Simulation summary

B1 RbCl by optB88-vdW => E_form -2.21 eV per atom; vs expt.: formation enthalpy -430.5 kJ/mol (298 K)
Mn5Si3-type Y5Si3 by BLYP => E_form -0.67 eV per atom
PbBi2S4 (Pnma) by B3LYP (remark: it relaxed far from the starting structure) => E_form -0.42 eV per atom
monoclinic NiP2 by rev-vdW-DF2 => E_form -0.40 eV per atom; vs expt.: formation enthalpy -129 kJ/mol (powder, thermochemical tables)